Simulation summary

We ran DFT-PBE on hexagonal cesium manganese iodide (P6_3/mmc, #194) and found that its net magnetic moment is 0.00 μB per atom.

We ran r2SCAN+rVV10 on monoclinic NbCu2TlS4 (P2, #3) and found that its density is 4.72 g/cm³, its energy above competing phases is 19 meV/atom and its cohesive energy is 4.42 eV/atom.

When tetragonal UCuSr2O6 (P4/mmm, #123) is calculated with r2SCAN+U, the net magnetic moment is 0.00 μB per atom.

We ran DFT-HSE06 on rhombohedral Sr2BN5 (R-3m, #166) and found that its theoretical band gap is 3.32 eV.

When monoclinic MnZn2O3 (Cm, #8) is calculated with r2SCAN+U, the formation energy is -1.78 eV per atom.

We ran r2SCAN+rVV10 on cubic potassium thioantimonate (I-43m, #217) and found that its volume is 28.0 Å³ per atom. Measurements on K3SbS4 (Cmc21) find a volume of 29.12 Å³/atom (diffraction).

When tetragonal uranium nitride bromide (I4/mmm, #139) is calculated with r2SCAN+rVV10, the formation energy is -1.80 eV per atom.

We ran DFT-HSE06 on monoclinic GaScCs2S4 (C2, #5) and found that its volume is 34.0 Å³ per atom.

When tetragonal HgHf (I4_1/amd, #141) is calculated with DFT-r2SCAN, the volume is 21.1 Å³ per atom.

We ran GW (G0W0 from r2SCAN) on monoclinic RhAgP2Se6 (C2/c, #15) and found that its theoretical band gap is 1.90 eV.

When monoclinic Mo2GaO6 (Pc, #7) is calculated with r2SCAN+U, the net magnetic moment is 0.00 μB per atom.

We ran DFT-r2SCAN on Cs4PtCN2 (C2/m) and found that its volume is 34.8 Å³ per atom.

When cubic LaTlSe2 (Fm-3m, #225) is calculated with HSEsol, the net magnetic moment is 0.00 μB per atom.

When PuNi3-type Fe3Th is calculated with DFT-r2SCAN, the largest atomic moment is 2.74 μB, the magnetisation is 1.16 T and the size of the spin polarisation at Fermi level is 45 %. Experimentally, it has a saturation moment per atom of 1.03 μB (PuNi3 type, 0 K).

We ran DFT-r2SCAN on rhombohedral Ni3FeZr2 (R-3m, #166) and found that its largest atomic moment is 2.76 μB, its magnetisation is 0.35 T, its size of the spin polarisation at Fermi level is 10 % and its lead of parallel spins over the best other order is 9 meV per magnetic atom.

We ran DFT-PBEsol on MgVO3 (R-3) and found that its formation energy is -2.56 eV per atom.

We ran r2SCAN+U on rhombohedral TaNiMg2O6 (R3, #146) and found that its formation energy is -2.58 eV per atom.

When CuSbF6 (R-3) is calculated with r2SCAN+rVV10, the density is 4.63 g/cm³, the energy above competing phases is 61 meV/atom and the cohesive energy is 3.73 eV/atom.

When orthorhombic BiInCsSb (Cmmm, #65) is calculated with r2SCAN+rVV10, the theoretical least direct gap is 1.16 eV.

When orthorhombic BaF2 (Pnma) is calculated with PBE0, the net magnetic moment is 0.00 μB per atom.

We ran DFT-r2SCAN on WOsSi (Cmcm) and found that its theoretical band gap is 0.00 eV.

When orthorhombic FeThLiH5 (Imm2, #44) (gap: HSE06, wavelength: 589, thickness: 500) is calculated with r2SCAN with independent particles and HSE06's gap, where absorption reaches 1 per μm (remark: by direct transitions alone, 0.23 eV above the indirect gap), the photon energy at which absorption reaches 1 per μm is 1.23 eV.

We ran r2SCAN+rVV10 on triclinic FeAgBa3S5 (P-1, #2) and found that its formation energy is -1.63 eV per atom.

When monoclinic Ti3Mn3O8 (P2_1/c, #14) (transition: Néel) is calculated with r2SCAN+U fit to orders, the mean-field Néel temperature by the fit to orders is 148 K, the Curie-Weiss temperature by the fit to orders is -183 K, the magnon bandwidth by the fit to orders is 81 meV and the magnon speed by the fit to orders is 4.4 km/s.

When cubic K2SiF6 (Fm-3m) is calculated with r2SCAN+rVV10, the volume is 13.9 Å³ per atom. In the lab, it shows a volume of 14.47 Å³/atom (diffraction).

When tetragonal CuNiHf4 (I422, #97) is calculated with DFT-r2SCAN, the density is 12.85 g/cm³, the energy above competing phases is 46 meV/atom, the cohesive energy is 5.86 eV/atom and the states at Fermi level is 0.91 per eV per atom.

We ran DFT-r2SCAN on tetragonal RhLaN (P4/mmm, #123) (element: H) and found that its mean binding energy of the H that fills it is 0.41 eV.

We ran r2SCAN+U on monoclinic Fe3ZnO4 (C2/c, #15) and found that its theoretical least direct gap is 1.06 eV.

We ran rev-vdW-DF2 on tetragonal lithium difluorophosphate (P-42_1m, #113) and found that its theoretical band gap is 2.00 eV.

We ran DFT-PBE on rhombohedral Co17Y2 and found that its formation energy is -0.10 eV per atom.

When orthorhombic YbRbI3 (Pnma, #62) is calculated with DFT-PBE, the volume is 43.9 Å³ per atom.

We ran an optimally tuned hybrid (PBE-based) on Ba5H8Cl2 (R3m) and found that its tuned share of exact exchange at short range is 35.3 % and its spread of the Wannier function that it's tuned on is 2.39 Å².